NaCl-type tin(II) selenide, Hf incorporated on the Sn sublattice ($\mathrm{Hf_{Sn}}$), x_Hf = 12.5% by HSE06 => calculated widest gap near the Fermi level 0.233 eV, calculated gap between filled and empty levels 0.000 eV [experimental value: undoped SnSe (Pnma): band gap = 0.9 eV (indirect)]
alpha-PbO2-type GeO2 (space group Pbcn), Cu substituting for Ge, 1 in 8 by HISS => calculated widest gap near the Fermi level 2.991 eV, calculated gap between filled and empty levels 1.425 eV, net spin moment of the cell 1 μB, largest spin moment on one atom 0.563 μB [experimental value: undoped GeO2 (rutile, P42/mnm): band gap = 4.68 eV (10 K, optical absorption)]
Ba6Ni5O15 (space group R32), Ga substituting for Ni (site 2 of 3), 1 in 5 by HSEsol => calculated widest gap near the Fermi level 1.449 eV, calculated gap between filled and empty levels 0.673 eV, net spin moment of the cell 1 μB, largest spin moment on one atom 0.527 μB
GaAl$_3$P$_2$As$_2$ (space group Amm2, no. 38), neutral P-on-Ga antisite defect ($\mathrm{P_{Ga}}$), cell size N$_{atoms}$ = 32 by B1WC => calculated widest gap near the Fermi level 0.489 eV, calculated gap between filled and empty levels 0.000 eV
Cs3Li2Br5 (space group Imm2), neutral Br vacancy (14-fold site), 30-atom cell by HSE06 => calculated widest gap near the Fermi level 4.150 eV, calculated gap between filled and empty levels 0.167 eV, net spin moment of the cell 1 μB, largest spin moment on one atom 0.045 μB
Cs$_2$VBr$_6$ (space group Fm$\bar{3}$m, no. 225), Sb incorporated on the vanadium sublattice ($\mathrm{Sb_{V}}$), site fraction 1/4 by HSE06 (remark: doubtful) => calculated widest gap near the Fermi level 0.742 eV
BaWO$_4$ (barium tungstate) (space group C2/c, no. 15), Sb incorporated on the W sublattice ($\mathrm{Sb_{W}}$), site fraction 1/4 by PBEsol (remark: doubtful: it relaxed to a cell whose proportions differ from the given one's by over 8%) => calculated widest gap near the Fermi level 3.606 eV, calculated gap between filled and empty levels 0.000 eV
B-type gadolinium(III) oxide, Ce incorporated on the Gd sublattice ($\mathrm{Ce_{Gd}}$) (site 2 of 3), site fraction 1/12 by r2SCAN => calculated widest gap near the Fermi level 3.561 eV, calculated gap between filled and empty levels 0.354 eV [experimental value: Gd2O3 (C2/m): optical gap = 5.1 eV (roughly, at an unstated temperature, by electron energy-loss spectroscopy, on a thinned polycrystal)]
Rb$_2$PdN$_2$O$_4$Cl$_2$ (space group Cmce, no. 64), neutral Cu in an interstitial position ($\mathrm{Cu_{i}}$), cell size N$_{atoms}$ = 44 by HSE06 (remark: doubtful) => calculated widest gap near the Fermi level 1.118 eV
Cd$_5$ZnSTe$_5$ (space group Pmm2, no. 25) by HSE06 => calculated widest gap near the Fermi level 1.469 eV, calculated gap between filled and empty levels 1.469 eV
W$_2$MoS$_6$ (space group P1, no. 1), Cl incorporated on the S sublattice ($\mathrm{Cl_{S}}$) (site 5 of 6), site fraction 1/24 by r²SCAN+D3(BJ) => calculated widest gap near the Fermi level 0.599 eV, calculated gap between filled and empty levels 0.241 eV
Cd3ZnSTe3 (space group Amm2), neutral Zn vacancy, 32-atom cell by LDA => calculated widest gap near the Fermi level 0.521 eV, calculated gap between filled and empty levels 0.000 eV
MgCu$_2$SiTe$_4$ (space group I$\bar{4}$2m, no. 121), Ga incorporated on the Si sublattice ($\mathrm{Ga_{Si}}$), site fraction 1/4 by HSE06 => calculated widest gap near the Fermi level 1.371 eV, calculated gap between filled and empty levels 0.000 eV
HgZn$_4$S$_3$Te$_2$ (space group Cm, no. 8), neutral S vacancy defect ($\mathrm{Vac_{S}}$) (site 2 of 3), cell size N$_{atoms}$ = 30 by PBEsol => calculated widest gap near the Fermi level 0.839 eV, calculated gap between filled and empty levels 0.839 eV
PbCdS$_2$ (space group P1, no. 1) by optB88-vdW => calculated widest gap near the Fermi level 0.929 eV, calculated gap between filled and empty levels 0.929 eV
Cu$_5$Si$_{10}$GeP$_{14}$ (space group Cm, no. 8) by HSE06 => calculated widest gap near the Fermi level 0.517 eV, calculated gap between filled and empty levels 0.000 eV
SrPtO3 (space group Cmcm) by PBEsol+SOC => calculated widest gap near the Fermi level 0.987 eV, calculated gap between filled and empty levels 0.987 eV
Na3Ca3InP4 (space group P63mc) by HISS+SOC => calculated widest gap near the Fermi level 1.905 eV, calculated gap between filled and empty levels 1.905 eV
ScInO3 (space group R3) by HSE12s => calculated widest gap near the Fermi level 5.054 eV, calculated gap between filled and empty levels 5.054 eV
SrYCuS$_3$ (space group Cmcm, no. 63), Sc incorporated on the Y sublattice ($\mathrm{Sc_{Y}}$), site fraction 1/6 by HSEsol => calculated widest gap near the Fermi level 2.281 eV, calculated gap between filled and empty levels 2.281 eV
HfSiO$_4$ (hafnium orthosilicate) (space group I4$_1$/amd, no. 141), Cd incorporated on the Hf sublattice ($\mathrm{Cd_{Hf}}$), site fraction 1/6 by TM (remark: doubtful) => calculated widest gap near the Fermi level 4.920 eV [experimental value: undoped HfSiO4 (amorphous): band gap = 6.0 eV]
Cs$_3$LaI$_6$ (space group P4$_2$/m, no. 84), Y incorporated on the La sublattice ($\mathrm{Y_{La}}$), site fraction 1/4 by HSE06 => calculated widest gap near the Fermi level 4.279 eV, calculated gap between filled and empty levels 4.279 eV
Mg$_3$N$_2$ (magnesium nitride) (space group Ia$\bar{3}$, no. 206), Pt incorporated on the Mg sublattice ($\mathrm{Pt_{Mg}}$), site fraction 1/24 by HSE06 => calculated widest gap near the Fermi level 1.579 eV, calculated gap between filled and empty levels 1.579 eV [experimental value: undoped Mg3N2 (anti-bixbyite, Ia-3): band gap = 2.8 eV]
MgZn4Te5 (space group I-4m2) by HSE06 => calculated widest gap near the Fermi level 2.322 eV, calculated gap between filled and empty levels 2.322 eV
Ti$_3$Si$_5$C$_8$ (space group Pm, no. 6) by HSE06 => calculated widest gap near the Fermi level 1.865 eV, calculated gap between filled and empty levels 1.865 eV
MgCd$_4$Hg$_3$S$_8$ (space group P3m1, no. 156), Sb incorporated on the Hg sublattice ($\mathrm{Sb_{Hg}}$) (site 3 of 3), site fraction 1/9 by HSE06 (remark: doubtful: the run may have ended in a false, metastable or unconverged electronic or spin state) => calculated widest gap near the Fermi level 1.473 eV, net spin moment of the cell 0.000 μB, largest spin moment on one atom 0.000 μB
Cs$_2$CaMnF$_6$ (space group Fm$\bar{3}$m, no. 225) by DD-r²SCANH => calculated widest gap near the Fermi level 8.986 eV, calculated gap between filled and empty levels 8.986 eV, largest spin moment on one atom 4.554 μB
BiSb$_3$Se$_4$Te$_2$ (space group Cm, no. 8), Cl incorporated on the Se sublattice ($\mathrm{Cl_{Se}}$) (site 2 of 4), site fraction 1/12 by TASK => calculated widest gap near the Fermi level 0.826 eV, calculated gap between filled and empty levels 0.000 eV
BiSeO (space group I4/mmm, no. 139) by DD-r²SCANH => calculated widest gap near the Fermi level 1.072 eV, calculated gap between filled and empty levels 1.072 eV
CsRb$_3$Cd$_2$Sn$_2$ (space group Pm, no. 6) by HSE06 => calculated widest gap near the Fermi level 0.576 eV, calculated gap between filled and empty levels 0.576 eV
HfGeSiN$_4$ (space group Cm, no. 8) by HSE06 => calculated widest gap near the Fermi level 3.061 eV, calculated gap between filled and empty levels 3.061 eV
PNF$_2$ (space group Cmc2$_1$, no. 36), Mo incorporated on the P sublattice ($\mathrm{Mo_{P}}$), site fraction 1/8 by HSE06+D3(BJ) (remark: doubtful) => calculated widest gap near the Fermi level 2.280 eV